Calculated properties

According to DFT (PBE), BaTi2O5 (space group C2/m) (-3% biaxial strain in the (001) plane) has a calculated smallest direct gap of 2.338 eV. At the DFT (PBEsol) level, InGaAl2S5O (space group P1) (-1.5% biaxial strain in the (001) plane) shows a calculated smallest direct gap of 1.627 eV. According to DFT (PBE), Ga2AlInO6 (space group R3) (-3% biaxial strain in the (0001) plane, other dimensions held) has a calculated smallest direct gap of 3.009 eV. According to WC, a sheet of Hf4S3Te3Se2 (isotropic in-plane strain of +2%) (remark: doubtful: the gap is so narrow that the bands may be crossed or inverted) has a calculated smallest direct gap of 0.100 eV. At the DFT-LDA level, HfSnSi2O8 (space group I-4m2) (-1% biaxial strain in the (110) plane) shows a calculated smallest direct gap of 2.945 eV. According to HSE06@PBE, In2Ga3AlN6 (space group Pm) (+1.5% biaxial strain in the (001) plane, other dimensions held) has a calculated smallest direct gap of 1.501 eV. According to PBE0, pre-perovskite TiPbO3 (space group I4/m) (-1.5% isotropic strain within the (110) plane) has a calculated smallest direct gap of 4.468 eV. According to PBE+D3(BJ), TaGaAs2Br2 (space group Pm) (at 1 GPa) has a calculated smallest direct gap of 0.696 eV. According to hybrid DFT (HSE06), 1T-HfS2 (space group P-3m1) (remark: doubtful: differences from other cells or methods may come from unequal k-meshes, smearings or other settings) has a calculated smallest direct gap of 2.763 eV. According to GW (G0W0 from PBE), cinnabar-type HgSe (space group P3221) has a calculated smallest direct gap of 1.038 eV. As measured, HgSe (F-43m) has a band gap of 0.0 eV (zero-gap material). According to hybrid DFT (HSE06), TiSiO4 (space group F-43m) has a calculated smallest direct gap of 5.927 eV. At the GW (G0W0 from PBE) level, B1 PbSe shows a calculated smallest direct gap of 0.584 eV. In the lab, it shows a smallest direct gap of 0.29 eV (rocksalt, 300 K, direct). According to DFT (PBEsol), NaLaTi2O6 (space group P4/mmm) (+3.38% shear strain between [110] and [001]) has a calculated smallest direct gap of 2.109 eV. According to DFT (r2SCAN), ordered PbSe0.5Te0.5 (space group P4mm) (ε_[001] = -0.5%, uniaxial) has a calculated smallest direct gap of 0.627 eV. In the lab, unstrained PbSe0.5Te0.5 (alloy, Fm-3m) shows a band gap of 0.3 eV (300 K, optical gap). According to GW (G0W0 from PBE), ordered Al0.75Ga0.25As (space group P-43m) (+1.5% isotropic strain within the (111) plane) has a calculated smallest direct gap of 1.639 eV. Experimentally, unstrained Al0.75Ga0.25As (alloy, F-43m) has a smallest direct gap of 2.42 eV (300 K, Schottky barrier photoresponse). At the PBE+D3 level, wurtzite BAs (space group P63mc) shows a calculated smallest direct gap of 2.187 eV. Measurements on BAs (zinc blende, F-43m) find a smallest direct gap of 4.12 eV (300 K, spectroscopic ellipsometry). According to DFT (PBE), TiLaAsO6 (space group P312) has a calculated smallest direct gap of 2.634 eV. According to WC, rutile HfO2 (space group P42/mnm) has a calculated smallest direct gap of 3.869 eV. When HfO2 (phase not stated) is measured, the smallest direct gap is 5.9 eV. According to DFT-LDA, VCaAsO6 (space group Cm) (+1% isotropic strain within the (001) plane) has a calculated smallest direct gap of 2.108 eV. According to DFT (r2SCAN), Sn2LaKO6 (space group P4/mmm) (sheared by +2.25% between the [110] and [001] axes) has a calculated smallest direct gap of 2.814 eV. According to HSE03, ZrAg2BaTe4 (space group Cmm2) has a calculated smallest direct gap of 2.070 eV. At the DFT (PBE) level, Cd8Se5Te3 (space group P3m1) shows a calculated smallest direct gap of 0.262 eV. At the DFT (r2SCAN) level, InVP2Br2 (space group Pm) shows a calculated smallest direct gap of 0.474 eV. According to DFT (PBEsol), CdCaB4H16 (space group Cmm2) has a calculated smallest direct gap of 4.822 eV.